Crystal	Symmetry	Theory	Gap slope with pressure [meV/GPa]	Calculated gap slope with log volume [eV]	Calculated least direct gap slope with log volume [eV]	Hydrostatic bulk modulus [GPa]	lab value
ordered BaHf$_{0.5}$Zr$_{0.5}$O$_{3}$	Fm$\bar{3}$m	r2SCAN	15.3	-2.56	-2.56	167	-
TeSe2	P2	r²SCAN+rVV10	-138	2.25	3.55	16.4	-
Ca2SiB2O7	P-421m	r2SCAN	56.8	-8.74	-8.94	154	-
sodium hydride	Fm$\bar{3}$m	r2SCAN	74.0	-1.80	-2.28	24.4	bulk modulus 19.4 GPa (powder, high-pressure X-ray diffraction)